DFT results

With PET-MAD-S 1.6 (machine-learned potential), we obtain for InSnSb (Cm) a bulk modulus B0 of 43 GPa. Calculations on TiGaPt10P2 (I4/mmm) with PET-MAD-S 1.6 (machine-learned potential) (remark: without LO-TO splitting) yield a highest Γ-point phonon frequency of 332 cm^-1. Calculations on SnHg2ZnTe4 (R3m) with DFT-PBEsol yield a density ρ of 6.487 g/cm³, a mean distance to the closest neighbouring atom of 2.781 Å, a unit cell dimension a of 4.516 Å, a lattice parameter c of 47.63 Å and a mean distance d_avg of the 4 nearest atoms from the Sn site of 3.093 Å. Calculations on MgMnCoPt (F-43m) with DFT (r2SCAN) yield a Debye temperature ΘD from the average sound velocity of 331.3 K. With rMS-RPBEl, we obtain for BaSrRu2O6 (P63/mmc) (at 2 GPa) a N(E) within ~0.4 eV of EF of 0.565 states/eV per atom. With WC, we obtain for Pb3Zn3S2Te4 (P4mm) a N(E) within ~0.4 eV of EF of 0.325 states/eV per atom. Calculations on Co3Pd5 (P4/mmm) (biaxial ε∥ = +3%, (001) plane) with DFT-PBEsol yield a magnetization M of 0.9 μ_B/atom. With TM, we obtain for K2TaAlO6 (I4/mmm) a N(E) within ~0.4 eV of EF of 0.672 states/eV per atom. Calculations on GaSF (Amm2) with HSE06+D3 yield a density ρ of 3.260 g/cm³, a mean distance to the closest neighbouring atom of 1.898 Å, a unit cell dimension a of 3.577 Å, a unit cell dimension b of 5.949 Å and an average distance from the Ga site to its first coordination shell of 1.758 Å. Calculations on Ti2P2O9 (P2_1/c) (+1.6% [010] uniaxial strain, lateral dimensions fixed) with hybrid DFT (HSE06) yield a mean distance to the closest neighbouring atom of 1.584 Å, a shortest Ti–neighbor distance in the first coordination shell of 1.706 Å and a d_max from Ti to its first coordination shell of 1.978 Å. Calculations on ZrCoNi (Cmcm) (with the lattice vectors of TaCoNi) with DFT (r2SCAN) yield a mean distance to the closest neighbouring atom of 2.410 Å and a mean distance d_avg of the 15 nearest atoms from the Zr site of 2.809 Å. With hybrid DFT (HSE06), we obtain for BaAu2HfSe4 (I222) a V/N of 29 Å^3/atom. With HSE06+D3, we obtain for BaAu2F12 (P-4m2) a calculated minimum direct energy gap of 4.121 eV. Calculations on MgHf3N4 (Pm-3m) with DFT-PBEsol yield a bulk modulus B0 of 259 GPa. With GW (G0W0 from r²SCAN), we obtain for C10H8BrN3O2 (P2_1/m) (biaxial ε∥ = -2%, (001) plane) a calculated energy band gap of 4.8 eV. Calculations on CdAg3 (P6_3/mmc) with RPA@r²SCAN yield a formation enthalpy of -0.1 eV atom⁻¹. Calculations on CdGePSb (Pc) (P1 order with 50% unlike pairs) with DFT-PBEsol yield an energy per atom referenced to the I212121 atomic arrangement of 13.47 meV/atom. Calculations on Ta3Nb (Cmcm) (shear strain of +3.38% between the [001] and [100] directions) with DFT (r2SCAN) yield a mean distance to the closest neighbouring atom of 2.809 Å, a shortest Ta–neighbor distance in the first coordination shell of 2.798 Å and a d_max from Ta to its first coordination shell of 2.915 Å. Calculations on Ag (R-3m) with HISS+SOC yield a V/N of 18 Å^3/atom. Experimentally, Ag (Fm-3m) has a volume of 17.06 Å³/atom (diffraction). Calculations on Ag2SnSiTe4 (C2) with PET-MAD-S 1.6 (machine-learned potential) yield an energy per atom referenced to the Fmm2 atomic arrangement of 55.88 meV/atom. Calculations on ZrMoCrN3 (Imm2) with DFT-PBEsol yield a unit cell dimension a of 2.890 Å, a unit cell dimension b of 3.616 Å, a lattice parameter c of 11.57 Å, a density ρ of 7.720 g/cm³ and a mean distance to the closest neighbouring atom of 1.948 Å. Calculations on a two-dimensional crystal of InSe (indium(II) selenide) (uniaxially strained by -0.8% along a shortest lattice vector) with DFT (r2SCAN) yield an electron affinity (EA) of 4.2 eV. With MACE-MPA-0 (machine-learned potential), we obtain for Rh6PdCu (C2/m) a bulk modulus B0 of 230 GPa. Calculations on TaCrNi6 (Pmm2) with DFT (r2SCAN) yield a formation enthalpy of -0.1 eV atom⁻¹. Calculations on NiGaSi2O6 (R3) (R3 order with 46% unlike pairs) with DFT-PBEsol yield a N(E) within ~0.4 eV of EF of 0.298 states/eV per atom, a spin polarisation in the vicinity of the Fermi level of -88.61 % and a largest local magnetic moment (spin contribution) of 1.039 μB. With MACE-MPA-0 (machine-learned potential), we obtain for VSe (vanadium(II) selenide) (Cmcm) (uniaxial strain ε = +3% along [010]) (remark: doubtful: it relaxed to a cell whose proportions differ from the given one's by over 8%) a V/N of 18 Å^3/atom. Experimentally, unstrained VSe (P63/mmc) has a volume of 16.59 Å³/atom (diffraction). With hybrid DFT (HSE06), we obtain for Fe3B (triiron boride) (I-42m) (biaxial ε∥ = -1.5%, (001) plane) a calculated energy band gap of 0.0 eV. With r²SCAN+D3(BJ), we obtain for 2H-tantalum(IV) selenide (uniaxial strain ε = -1% along [11-20]) a calculated energy band gap of 0.0 eV. When unstrained TaSe2 (2H, P63/mmc) is measured, the band gap is 0 eV (a metal, no gap). Calculations on Ba3Sr3Pb2SbGe3 (C2) (biaxial ε∥ = +1%, (010) plane) with DFT (r2SCAN) yield a V/N of 35 Å^3/atom. With DFT (r2SCAN), we obtain for RuFeCoGa (F-43m) a N(E) within ~0.4 eV of EF of 0.580 states/eV per atom, a spin polarisation in the vicinity of the Fermi level of -21.64 % and a largest local magnetic moment (spin contribution) of 3.011 μB. With PET-OMAD-S (machine-learned potential), we obtain for Li2Al2SeS3 (Amm2) (P1 atomic arrangement with 50% mixed pairs) a polycrystalline transverse sound velocity of 2.637 km s⁻¹ and a Debye temperature ΘD from the average sound velocity of 321.7 K. Calculations on HfZr3Se6Te2 (P3m1) (at 4.5 GPa) with TPSS yield a N(E) within ~0.4 eV of EF of 0.237 states/eV per atom.